Computed values

orthorhombic Nd4O4Se3 in Amm2, no. 38, start: r²SCAN by G₀W₀@r2SCAN (remark: 4f levels left out) => lowest direct QP gap from one-shot GW starting from r2SCAN 2.60 eV, difference between the direct and fundamental band gaps (G0W0 from r2SCAN) 0.10 eV [lab value: optical gap 1.9 eV (roughly, at an unstated temperature, by diffuse reflectance)]
orthorhombic Au4Pb3 in Cmcm, no. 63 by r2SCAN => net magnetic moment μ 0.00 Bohr magnetons per atom
X2-Sc2SiO5 in C2/c, no. 15 by a photodiode's simulation (drift-diffusion, with HSE06's gap and AMSET on r2SCAN's bands) => efficiency-bandwidth product 0.00 GHz, photodiode quantum efficiency (QE) at 193 nm 0.00 %
orthorhombic CdAsP in Pna21, no. 33 by DD-r2SCANH with spin-orbit coupling => energy by which the lowest direct gap exceeds the band gap with the DD-r2SCANH functional 0.14 eV
monoclinic Ba6PtAg in C2, no. 5 by r2SCAN => E_f -0.35 eV/atom
orthorhombic RbMoSbO6 in Ima2, no. 46 by Boltzmann equation in r2SCAN => Wigner coherence term as a fraction of the total lattice thermal conductivity at 300 K (r2SCAN, Boltzmann transport) 20.61 %, κ_ph anisotropy ratio (max/min, 300 K, r2SCAN-BTE) 1.42, lattice thermal conductivity along the least conductive direction at 300 K (BTE, r2SCAN) 1.71 W/mK, r2SCAN Boltzmann-equation mean phonon linewidth relative to frequency at 300 K 2.46 %, mean κ_lat at T = 300 K obtained by solving the phonon Boltzmann equation with r2SCAN force constants 2.03 W/mK
rhombohedral InGeSe3 in R-3, no. 148 by MPB, on r2SCAN with the gap of HSE06 => minimum pitch between two waveguides at 1550 nm 1301 nm
monoclinic Ag2MgMnO4 in P2/m, no. 10 by HSE06 => calculated energy gap 1.73 eV
hexagonal Co5Ir in P-62m, no. 189 by r2SCAN => V/N 11.4 A^3/atom
monoclinic Mg2HfO4 in C2/m, no. 12 by HSE06 => calculated smallest direct gap 5.49 eV, calculated E_g (with SOC) 5.48 eV
rhombohedral ZnHfO3 in R-3c, no. 167 by r2SCAN with the gap of HSE06, with independent particles => imaginary part of the film's refractive index at 365 nm 0.00, n_film(365 nm) 2.11
monoclinic Li2SnSe3 in Cc, no. 9 by HSE06 => calculated energy gap 2.21 eV
Sc10Ge3Te3 in P-62m by r2SCAN => maximum on-site magnetic moment 0.38 μ_B, magnetisation μ_0M 0.11 T, absolute spin polarisation at the Fermi level 11 %, energy of the lowest non-ferromagnetic order relative to the ferromagnetic state 7 meV per magnetic atom
orthorhombic BaLaGa3O7 in Cmm2, no. 35 by r2SCAN (remark: without LO-TO splitting) => maximum zone-center phonon frequency (no LO-TO splitting) 812 cm⁻¹
B1 HfN by r2SCAN => energy width ΔE of the transparent range above the lowest plasmon resonance 0.13 eV, width of the energy window where the principal components of Re ε differ in sign 0.00 eV, metric chroma (C*) 5, perceptual lightness L* 97, CIE a* -1, b* (yellowness/blueness) 5
BaReN3 in C2/c by G₀W₀@r2SCAN (with r2SCAN's spin-orbit coupling added) => calculated smallest direct gap from G0W0 with spin-orbit coupling 3.14 eV, calculated minimum direct gap minus fundamental gap from G0W0 with spin-orbit coupling 0.13 eV
monoclinic AgZnGaSe3 (001) surface in Cm, no. 8 by r2SCAN+rVV10 => surface energy γ 0.55 J/m2
cubic CaMo2O4 in Fd-3m, no. 227 by r2SCAN+U => Λ_50 (r2SCAN+U phonon BTE, 300 K) 61.2 nm, four-phonon scattering fraction for heat-carrying modes at 300 K from the Boltzmann transport equation with r2SCAN+U 13.0 %
orthorhombic Sc3Ni4Si4 in Immm, no. 71 by anisotropic Eliashberg theory in r2SCAN => T_c (anisotropic Eliashberg, r2SCAN, any SOC correction included) 0.0 K
tetragonal Li2MgF4 (110) surface in P4122, no. 91 by r2SCAN+rVV10 => ionization potential 8.31 eV
BaPtSi in P213 by r2SCAN, with independent particles => imaginary part of the film's refractive index at 365 nm 2.14, n_film(365 nm) 2.01
4H hexagonal Ag by r2SCAN => r2SCAN electron-phonon resistivity at 300 K in the lowest-resistivity direction, including any SOC correction 1.92 μΩ-cm
cubic ordered Cd0.75Zn0.25Se in P-43m, no. 215, temperature: 300, grain: 1 by Boltzmann equation in r2SCAN => mean κ_lat at T = 300 K obtained by solving the phonon Boltzmann equation with r2SCAN force constants 5.77 W/mK, lattice thermal conductivity along the least conductive direction at 300 K (BTE, r2SCAN) 5.77 W/mK, κ_ph anisotropy ratio (max/min, 300 K, r2SCAN-BTE) 1.00, r2SCAN Boltzmann-equation mean phonon linewidth relative to frequency at 300 K 2.35 %, Wigner coherence term as a fraction of the total lattice thermal conductivity at 300 K (r2SCAN, Boltzmann transport) 2.63 %, direction-averaged κ_L (r2SCAN, phonon BTE, 300 K, grain size 1 nm) 0.341 W/mK
monoclinic Na2ZnSi3O8 in P21, no. 4, wavelength: 193, thickness: 2000, diameter: 80, bias: 5, gap: HSE06, bands: semilocal, hole mobility: 0.27 by HSE06, without spin-orbit coupling (remark: with an input set by hand) => calculated absorber energy bandgap (E_g) in the photodiode 5.86 eV
tetragonal Li2BaGeSe4 in I-42m, no. 121 by HSE06 => calculated smallest direct gap 2.30 eV, calculated E_g (with SOC) 2.29 eV [lab value: band gap 2.4 eV (tetragonal), band gap 2.4 eV (powder)]
cubic ScZrRu2 in Fm-3m, no. 225 by r2SCAN => λ⟨ω²⟩ (r2SCAN, with any SOC correction) 67 meV², logarithmic average phonon frequency ω_log 18.8 meV
CuAu2SbTe4 in I-42m by the Boltzmann equation for a metal (on r2SCAN's electron-phonon coupling, with PBEsol's spin-orbit correction) => electronic mean free path ℓ at T = 300 K from r²SCAN, with any spin–orbit coupling correction included 3.3 nm, intrinsic (phonon-limited) resistivity ρ_e-ph at T = 300 K (r²SCAN plus SOC correction, if any) 134.60 μΩ-cm, r2SCAN resistivity of a square wire of width 8 nm at 300 K, including any spin-orbit correction 157.1 μΩ-cm, τ_Drude(300 K) 7.33 fs, resistivity anisotropy ρ_max/ρ_min (r2SCAN, with any spin-orbit correction) 1.47, r2SCAN electron-phonon resistivity at 300 K in the lowest-resistivity direction, including any SOC correction 120.30 μΩ-cm
stannite-type Cu2CdSiTe4 by HSEsol => static dielectric constant ε_0 10.8
tetragonal Hf5Cu3 in P4/mmm, no. 123 by r2SCAN, harmonic => r2SCAN maximum zone-center phonon frequency without the nonanalytic correction 160 cm⁻¹, frequency of the most unstable phonon mode from r2SCAN (negative, or 0 if all modes are stable) -29 cm⁻¹, min. optical phonon freq. at Γ (DFT-r2SCAN, neg. if imag.) 46 cm⁻¹, maximum phonon energy ħω_max (r²SCAN) 174 cm⁻¹, ω_min at cell-doubling q-points (r2SCAN, negative if imaginary) -29 cm⁻¹
orthorhombic K3PS4 in Pnma, no. 62 by r2SCAN => κ_ph,a (300 K, r2SCAN BTE) 0.49 W/mK, b-axis κ_l at T = 300 K obtained by solving the BTE with the r²SCAN functional 0.60 W/mK, c-axis lattice thermal conductivity at 300 K from the Boltzmann transport equation with r2SCAN 0.40 W/mK, phonon mean free path at 50% cumulative lattice thermal conductivity at 300 K (BTE, r2SCAN) 4.6 nm, isotope-pure κ_ph at T = 300 K, averaged over directions (BTE, r2SCAN) 0.50 W/mK, four-phonon scattering fraction for heat-carrying modes at 300 K from the Boltzmann transport equation with r2SCAN 19.2 %
rhombohedral SrGa2P2 in R-3m, no. 166 by HSE06 => calculated energy gap 0.53 eV
CuTi2O2(PO4)2 in P21/c by r2SCAN+U => bulk modulus 114 GPa